Task: estimate the HSE06 hybrid DFT result for LiNbO3-type MnTiO3.
Answer: net spin moment 0.00 Bohr magnetons per atom

Task: estimate the HISS result for molybdenum tetrabromide (C2/m) (ε_[001] = -0.8%, uniaxial).
Answer: net spin moment 0.20 Bohr magnetons per atom

Measurements on Pd3Fe (Pm-3m) find a saturation moment per atom of 1.09 μB (Cu3Au type, 0 K, ordered state).
Task: estimate the WC result for L12 Pd3Fe (Pm-3m).
Answer: net spin moment 1.06 Bohr magnetons per atom

When unstrained Ni3Fe (Pm-3m) is measured, the saturation moment per atom is 1.183 μB (magnetic induction).
Q: What does HSEsol give for Ni3Fe (I4/mmm) (using the FePd3 cell parameters)?
A: The net spin moment is 1.46 Bohr magnetons per atom.

Q: What does PBEsol+SOC give for Ga2Ti2Fe (P4/mbm) (ε_biax = +3% in the (001) plane)?
A: The net spin moment is 0.19 Bohr magnetons per atom.

Task: estimate the r2SCAN meta-GGA result for Co3FeSi2 (Cm) (53% unlike-species pairs, Cm ordering).
Answer: net spin moment 0.92 Bohr magnetons per atom

Q: What does r2SCAN meta-GGA give for Ca2RuCuO6 (R3) (remark: doubtful)?
A: The net spin moment is 0.10 Bohr magnetons per atom.

Task: estimate the HSE06 hybrid DFT result for CrLiTe2 (P-3m1) (parallel magnetic moments).
Answer: net spin moment 0.75 Bohr magnetons per atom

Q: What does HSE06 hybrid DFT give for CaMnAsH (P4/nmm)?
A: The net spin moment is 0.68 Bohr magnetons per atom.

Task: estimate the r2SCAN meta-GGA result for OsBaF6 (R-3m) (at 2.5 GPa).
Answer: net spin moment 0.25 Bohr magnetons per atom

Q: What does DFT (PBEsol) give for Au5MnSb (P4/mmm)?
A: The net spin moment is 0.64 Bohr magnetons per atom.

Q: What does HSE12 give for Pt3TiSe6Te2 (P3m1) (remark: doubtful: the k-mesh, or the interpolation on it, may be too coarse)?
A: The net spin moment is 0.01 Bohr magnetons per atom.

Task: estimate the BEEF-vdW result for GaNiMgO4 (Imma) (+1% equibiaxial strain in (100), other strain components zero).
Answer: net spin moment 0.14 Bohr magnetons per atom

Task: estimate the DFT (PBEsol) result for VFeP2O8F2 (P-1).
Answer: net spin moment 0.36 Bohr magnetons per atom

Task: estimate the LDA+U result for CoK5SeO2 (P4/mmm).
Answer: net spin moment 0.22 Bohr magnetons per atom

Task: estimate the MS-B86bl result for GaMn5 (Cmmm) (remark: doubtful).
Answer: net spin moment 0.37 Bohr magnetons per atom